TeSeO6 (space group R-3), ε_[0001] = +2.4%, uniaxial by evGW0@r2SCAN -> calculated band gap 2.72 eV
TaGeSi (space group P4/mmm) by HISS+SOC -> calculated band gap 0.00 eV; vs measured: TaGeSi (phase not stated): band gap 0 eV (metallic, no gap)
Sc4PAs3 (space group Cmmm) by HSE06 -> calculated band gap 0.00 eV
vacancy-ordered double perovskite Cs2PtCl6 (space group Fm-3m), at 3 GPa by PBEsol -> calculated band gap 1.62 eV; vs measured: Cs2PtCl6 (Fm-3m) at ambient pressure: optical gap 2.16 eV (powder)
CsCl-type CsI (space group Pm-3m) by r2SCAN0 -> calculated band gap 5.85 eV; vs measured: band gap 6.2 eV
V2S5 (space group C2/c) by HSE06 -> calculated band gap 1.00 eV
CsSrInCl6 (space group P312) by r2SCAN+D3(BJ) -> calculated band gap 4.48 eV
TiRuPtAl (space group F-43m) by HSE06 -> calculated band gap 0.00 eV